DFT results

formula  space group  theory  elastic constant C12 [GPa]  elastic constant C44 [GPa]  largest spin moment on one atom [μB]  Poisson's ratio (Hill average)  longitudinal speed of sound in a polycrystal [km/s]  transverse speed of sound in a polycrystal [km/s]  experiment
fcc cobalt  -  DFT-PBEsol  192.9  162.7  1.612  0.293  6.424  3.474  C12 = 160 GPa (298 K), C44 = 92 GPa (298 K), Poisson's ratio = 0.337 (β (fcc), 298 K); Co (P63/mmc): longitudinal speed of sound = 5.73 km/s (polycrystal), transverse speed of sound = 3.04 km/s; Co (cubic close-packed (fcc), nanocrystalline, Fm-3m): ordered moment = 1.8 μB (film, 21.6 nm, for Co, 300 K, SQUID magnetometry)
bcc Fe  Im-3m  DFT-PBEsol  169.5  122.4  2.102  0.302  6.388  3.399  C12 = 141 GPa (α, bcc, single crystal, 298 K), C44 = 116 GPa (α, 298 K), ordered moment = 2.2 μB (bcc, for Fe, 0 K, neutron diffraction), Poisson's ratio = 0.28 (α, 293 K), longitudinal speed of sound = 5.94 km/s (polycrystal), transverse speed of sound = 3.24 km/s (polycrystal, 295 K)
face-centered cubic nickel  -  DFT-PBEsol  183.3  146.4  0.591  0.297  6.267  3.365  C12 = 154.9 GPa (single crystal, 300 K), C44 = 125 GPa (cubic, single crystal, 298 K), ordered moment = 0.6 μB (fcc, for Ni, 0 K, neutron diffraction), Poisson's ratio = 0.31 (293 K), longitudinal speed of sound = 5.6 km/s (approximate), transverse speed of sound = 3 km/s (isotropic)